Calculated properties

With HSE06, we obtain for ordered Ga₀.₂₅Al₀.₇₅P₀.₅Sb₀.₅ in Amm2 (-3% uniaxial strain along [001]) a theoretical min. direct gap of 1.132 eV, a hole conductivity effective mass (directional harmonic mean) of 0.229 m_0, a strain energy of 5.182 meV/atom and a uniaxial stress σ (positive in tension) of -2.178 GPa. With HSE06+D3(BJ), we obtain for C12H8O4S4 in C2221 (+2.4% biaxial strain in the (001) plane) a theoretical min. direct gap of 2.640 eV. Calculations on K3NaNb4O12 in Im-3m with PBEsol yield a theoretical min. direct gap of 1.564 eV. Calculations on Mg₂Ga₂S₅ in P-3m1 (-1% biaxial strain in the (0001) plane) with r²SCAN+D3(BJ) yield a theoretical min. direct gap of 1.996 eV. Calculations on MoPt₂Se₅Te in Cm (-0.75% uniaxial strain along [010]) with HSE06 yield a theoretical min. direct gap of 0.507 eV. As measured, unstrained BaTiO3 (Pm-3m) has a band gap of 3.41 eV (thermal gap from high-temperature equilibrium conductivity (above 600 C), conductivity minimum vs PO2). With HSE06, we obtain for cubic perovskite BaTiO₃ (-1.6% biaxial strain in the (001) plane) a theoretical min. direct gap of 3.281 eV. Calculations on CdAsP in C2 (on the lattice of CdSbP) with PBEsol yield a theoretical min. direct gap of 0.975 eV. With B1WC, we obtain for PdPtSe₂O₆ in P-1 a theoretical min. direct gap of 2.759 eV. With TASK, we obtain for SrMg2P2 in I4/mmm (on the lattice of BaMg2P2) a theoretical min. direct gap of 2.369 eV. As measured, unstrained ScNbO4 (monoclinic wolframite-type, P2/c) has a band gap of 4.8 eV (powder, UV-vis diffuse reflectance). Calculations on ScNbO₄ in Cmmm (+1.6% uniaxial strain along [100]) with GW (G0W0@r²SCAN) yield a theoretical min. direct gap of 3.651 eV. With GW (G0W0@PBE), we obtain for Cu2InAlO4 in P2/m (at 4.5 GPa) a theoretical min. direct gap of 2.514 eV. With WC, we obtain for Ca₂AgBiS₄ in P2/m (on the lattice of Ca2AgBiSe4) a theoretical min. direct gap of 0.993 eV.